Simulation summary

crystal; symmetry; system; functional; remark; result; experiment
WMoTe4 (tungsten molybdenum telluride); P-3m1; -; r2SCAN+D4; -; V/N 25.9 Å³/atom; -
K3SbSe4 (potassium tetraselenoantimonate); R3c; -; HSEsol; -; V/N 31.8 Å³/atom; volume = 31.74 Å³/atom (diffraction)
Cr2VWO8; Imm2; -; r2SCAN+U fit to orders, mean field; -; mean-field TC from exchange constants fitted to the energies of magnetic configurations 229 K; -
CsCoF4 (cesium cobalt fluoride); P4/nmm; -; r2SCAN+U fit to orders; -; "width of the magnon spectrum from mapping the energies of magnetic orders onto a spin model 54 meV; Weiss constant from a fit to ordered spin states -438 K; magnon velocity from energy mapping 22.3 km s⁻¹; molecular-field Néel point (fit to ordered spin states) 418 K"; -
Eu-Cu-Zn-Sn compound Eu2CuZnSn2; P3m1; -; r2SCAN+rVV10; -; E_form -0.59 eV per atom; -
CsNaIn2Te4 (cesium sodium indium telluride); P4/nbm; -; hybrid DFT (HSE06); -; theoretical minimum direct energy gap 1.56 eV; -
TiP2S6; Fdd2; gap: G0W0, wavelength: 589, thickness: 500; r2SCAN with independent particles and G0W0's gap, where absorption reaches 1 per μm; by direct transitions alone, 0.02 eV above the indirect gap; photon energy at α = 1 × 10⁴ cm⁻¹ 2.64 eV; -
Lu-Ni-Al compound LuNiAl; P-62m; -; DFT (r2SCAN); -; total magnetic moment per atom 0.00 Bohr magnetons per atom; -
Ni5Pd6S2 (nickel palladium sulfide); I-4m2; -; DFT (r2SCAN); -; "theoretical density 9.22 g/cc; energy above the convex hull of competing phases 74 meV per atom; cohesive energy of the solid 4.24 eV per atom; density of states at the Fermi level 1.04 per eV per atom"; -
KAgF4 (potassium tetrafluoroargentate(III)); I4/mcm; -; DFT-PBE; -; "theoretical density 3.42 g/cc; energy above the convex hull of competing phases -118 meV per atom; cohesive energy of the solid 3.11 eV per atom"; density = 3.81 g/cm³ (KBrF4 type, powder, X-ray density)
Mg2SiS4; I-4; -; r2SCAN+rVV10; -; E_form -1.24 eV per atom; -
NbReB; P-62m; -; DFT (r2SCAN); -; total magnetic moment per atom 0.00 Bohr magnetons per atom; -
Li3TlCl6 (lithium thallium chloride); R3; -; r2SCANh; -; total magnetic moment per atom 0.00 Bohr magnetons per atom; -
Ba2GdCu3O6 (barium gadolinium copper oxide); P4/mmm; -; a test of r2SCAN's magnetic order (no splitting calculated); -; mean altermagnetic spin-splitting energy calculated with the HSE06 hybrid functional 0.000 eV; -
LiBa4HgTlF; P4/nmm; -; DFT (r2SCAN); -; "theoretical density 5.37 g/cc; energy above the convex hull of competing phases 46 meV per atom; cohesive energy of the solid 2.71 eV per atom; density of states at the Fermi level 0.62 per eV per atom"; -
SrGeP2; I-42d; -; r2SCAN+rVV10; -; "theoretical density 3.86 g/cc; energy above the convex hull of competing phases 65 meV per atom; cohesive energy of the solid 3.96 eV per atom"; -
BaHg2F6 (barium mercury fluoride); I4/mmm; -; DFT (r2SCAN); -; V/N 15.9 Å³/atom; -
LiPO3 (lithium metaphosphate); C2/c; -; DFT (r2SCAN); -; V/N 10.4 Å³/atom; LiPO3 (P21/c): volume = 11.91 Å³/atom (diffraction)
BeB2Se4; I-4; -; DFT (r2SCAN); -; "theoretical density 4.82 g/cc; cohesive energy of the solid 4.12 eV per atom"; -
NiMn2VO6 (nickel manganese vanadium oxide); R3; -; r2SCAN+rVV10; -; "maximum magnetic moment on an individual atom 3.35 μ_B; volume magnetization μ0M 0.85 T; magnitude of the spin polarisation P at the Fermi energy 100 %; magnetic energy difference ΔE = E_other − EFM (lowest-energy other order) -47 meV per magnetic atom"; -
Li3AgF5 (lithium silver fluoride); R-3c; -; DFT (r2SCAN); -; "theoretical density 3.95 g/cc; cohesive energy of the solid 3.66 eV per atom"; -
Sr2MnGaO5; Cmc21; -; DFT (r2SCAN); -; "maximum magnetic moment on an individual atom 3.16 μ_B; volume magnetization μ0M 0.00 T; magnetic energy difference ΔE = E_other − EFM (lowest-energy other order) -36 meV per magnetic atom"; Sr2MnGaO5 (Ima2): ordered moment = 3.16 μB (for Mn, neutron powder diffraction)
V2SnC MAX phase; P6_3/mmc; -; DFT-PBE; -; total magnetic moment per atom 0.00 Bohr magnetons per atom; -
LiBr (lithium bromide); R-3; -; DFT-PBE; -; theoretical minimum direct energy gap 5.13 eV; LiBr (rock salt, Fm-3m): band gap = 7.6 eV (mostly low-temperature values)
CrSI; P2_1/m; -; r2SCAN+rVV10; -; V/N 25.5 Å³/atom; -
Li2AgLuCl6 (lithium silver lutetium chloride); P-31c; -; DFT (r2SCAN); -; total magnetic moment per atom 0.00 Bohr magnetons per atom; -
Ti2TcSi6 (titanium technetium silicide); C222; -; DFT (r2SCAN); -; compression modulus 175 GPa; -
PtSnF8; C2; -; r2SCAN+rVV10; -; total magnetic moment per atom 0.00 Bohr magnetons per atom; -
SnGeTe2; Cm; -; rev-vdW-DF2; -; "theoretical density 6.18 g/cc; energy above the convex hull of competing phases 11 meV per atom"; -
Zr2Mo3Fe; P63/mmc; -; DFT (r2SCAN); -; total magnetic moment per atom 0.00 Bohr magnetons per atom; -
CuCdI3 (copper cadmium iodide); P-3m1; -; r2SCAN+rVV10; -; total magnetic moment per atom 0.00 Bohr magnetons per atom; -
Cu2SiSe3; Cc; -; DFT-PBE; -; "theoretical density 5.09 g/cc; energy above the convex hull of competing phases 21 meV per atom; cohesive energy of the solid 3.53 eV per atom"; density = 5.237 g/cm³ (β, monoclinic, X-ray density)